1. L12 Pt<sub>3</sub>Ag (space group Pm-3m, #221), lutetium on the silver site (Lu<sub>Ag</sub>), 1/8 substitution: PBEsol (remark: doubtful) substitution energy -3.94 eV
2. MnCo<sub>5</sub>Ga<sub>6</sub> intermetallic (space group Immm, #71), (001) facet, 12.0 Å slab: r2SCAN surface energy 1.38 J/m2
3. tin oxide SnO<sub>2</sub> (space group P-3m1, #164), nanosheet, number of layers: 2: r2SCAN ionization energy 8.69 eV; vs observed: SnO2 (rutile, P42/mnm): ionisation energy = 8.5 eV
4. NbMo<sub>2</sub>Se<sub>4</sub>Te<sub>2</sub>, bismuth on the molybdenum site (Bi<sub>Mo</sub>) (next to 6 Se) in a sheet, 1/6 substitution: r2SCAN+rVV10 density of states within about 0.4 eV of the Fermi level 0.451 states/eV per atom
5. W<sub>2</sub>Se<sub>3</sub>Te (space group P-6m2, #187), neutral tungsten-on-tellurium antisite (W<sub>Te</sub>), 48-atom cell, chemical potentials of the pure elements: vdW-DF2 (remark: doubtful: it includes the strain energy of another functional's geometry) defect formation energy 2.89 eV
6. Cs<sub>2</sub>N<sub>3</sub>Br (space group P4/mbm, #127): HSE06 (remark: doubtful) hole mass (harmonic mean over directions) 4.028 m_e
7. MoPd<sub>6</sub>Al intermetallic (space group P4/mmm, #123), neutral palladium-site vacancy (V<sub>Pd</sub>) (next to 4 Al and 8 Pd), supercell of 32 atoms: HSE06 density of states within about 0.4 eV of the Fermi level 0.324 states/eV per atom, spin polarisation near the Fermi level 49.47 %, net spin moment of the cell 6.616 μB, largest spin moment on one atom 1.511 μB
8. Ca<sub>2</sub>MgAg<sub>4</sub>Al<sub>3</sub> intermetallic (space group P-4m2, #115), titanium on the calcium site (Ti<sub>Ca</sub>), doped with 25% titanium: r2SCAN (remark: doubtful: the run may have ended in a false, metastable or unconverged electronic or spin state) net spin moment of the cell 0.098 μB, largest spin moment on one atom 0.104 μB
9. ruthenium cobalt nickel silicide Ru<sub>2</sub>Co<sub>2</sub>NiSi<sub>10</sub> (space group C2/m, #12): r2SCAN volume 13.4 Å³/atom
10. Ba3SrZn3F14 (space group P31m): r2SCAN calculated band gap 5.69 eV
11. niobium molybdenum silicide NbMoSi (space group P-62m, #189), (10-10) facet, 11.9 Å slab: r2SCAN+SOC surface energy 2.83 J/m2
12. Y<sub>3</sub>Rh<sub>2</sub>Sn intermetallic (space group P4/mmm, #123): PET-OMAD-S (machine-learned potential) lowest optical phonon at the zone centre (negative if imaginary) 58.78 cm⁻¹
13. NH4At (space group P-43m): r2SCAN hole mass (harmonic mean over directions) 0.785 m_e
14. MgFe<sub>4</sub>Sn<sub>6</sub> intermetallic (space group I-42m, #121), (001) facet, 9.5 Å slab: optB88-vdW net moment 0.79 μB/atom
15. GaAl<sub>3</sub>AsSb<sub>3</sub> (space group P3m1, #156), neutral antimony-on-arsenic antisite (Sb<sub>As</sub>), 32-atom cell, chemical potentials of the pure elements: PBEsol defect formation energy 0.25 eV
16. La2NiAu2 (space group C2/m): TASK density of states within about 0.2 eV of the Fermi level 0.521 states/eV per atom
17. Ag8Al3 (space group C2/m), neutral Al-on-Ag antisite (site 3 of 4), 33-atom cell: LDA density of states within about 0.4 eV of the Fermi level 0.264 states/eV per atom
18. TaWGe<sub>2</sub>Si<sub>2</sub> (space group P4/mmm, #123), (110) facet, 11.6 Å slab: SevenNet-l3i5 (machine-learned potential) surface energy 1.24 J/m2
19. MgAu<sub>4</sub>Zn<sub>2</sub>Al intermetallic (space group R-3m, #166), (10-10) facet, 6.5 Å slab: PBEsol surface energy 1.10 J/m2
20. AlGaS<sub>2</sub>I<sub>2</sub> (space group Pc, #7): LAK (remark: doubtful: it includes the strain energy of another functional's geometry) energy of mixing from GaSI and AlSI in the Pmn21 structure 0.295 meV/atom
21. FrCs<sub>3</sub>H<sub>4</sub>O<sub>4</sub> (space group P1, #1): HSE06 shear modulus (Hill average) 5.94 GPa, Young's modulus (Hill average) 15.28 GPa, energy of mixing from FrHO and CsHO in the Cmc21 structure 0.885 meV/atom, Poisson's ratio (Hill average) 0.285, longitudinal speed of sound in a polycrystal 2.025 km/s, transverse speed of sound in a polycrystal 1.110 km/s
22. CsPb2Cl5 (space group Immm): SCAN+rVV10 calculated widest gap near the Fermi level 3.656 eV, calculated gap between filled and empty levels 3.656 eV; vs observed: CsPb2Cl5 (tetragonal layered, I4/mcm): optical gap = 4.27 eV (optical absorption)
23. vacancy-ordered double perovskite Rb2HfCl6 (space group Fm-3m), (111) surface, 17.5 Å film: HSE06 surface energy 0.05 J/m2
24. TiVSn intermetallic (space group I4/mmm, #139), (001) facet, 14.3 Å slab: PBEsol density of states within about 0.2 eV of the Fermi level 0.723 states/eV per atom
25. zirconium titanium niobium nitride Zr<sub>3</sub>TiNb<sub>3</sub>N<sub>8</sub> (space group R-3m, #166), neutral nitrogen-site vacancy (V<sub>N</sub>) (6-fold site), supercell of 30 atoms: HSE06 (remark: doubtful: the cells may differ in a second way, such as a distortion that only some of them made, so their differences needn't come from the stated change) density of states within about 0.4 eV of the Fermi level 0.281 states/eV per atom
26. MgScRhZn (space group F-43m): BEEF-vdW (remark: doubtful: it includes the strain energy of another functional's geometry) energy of formation -0.51 eV/atom
27. indium sulfide In<sub>3</sub>S<sub>4</sub> (space group I4<sub>1</sub>/amd, #141), chromium on the indium site (Cr<sub>In</sub>) (6-fold site), 1/12 substitution: PBEsol lattice constant a 7.678 Å, lattice constant c 10.85 Å, mean distance from the doped site to its 6 nearest neighbours 2.368 Å, change in volume per atom -3.765 %
28. Mo2SeTe3 (space group Cm), sheet, 3 layers: HSE06 (remark: doubtful) ionization energy 5.47 eV
29. V2WMo2 (space group R-3m), (0001) surface, 17.7 Å film: HSE06 work function 3.85 eV
30. ScRhAu<sub>2</sub> intermetallic (space group I4/mmm, #139), (100) facet, 9.7 Å slab: PBEsol density of states within about 0.2 eV of the Fermi level 0.543 states/eV per atom
31. Ni5Ge (space group Cmmm), (010) surface, 20.7 Å film: PBEsol net moment 0.16 μB/atom
32. Ru3Ir2NiAl2 (space group P4/mmm), (110) surface, 7.7 Å film: r2SCAN+rVV10 density of states within about 0.2 eV of the Fermi level 0.994 states/eV per atom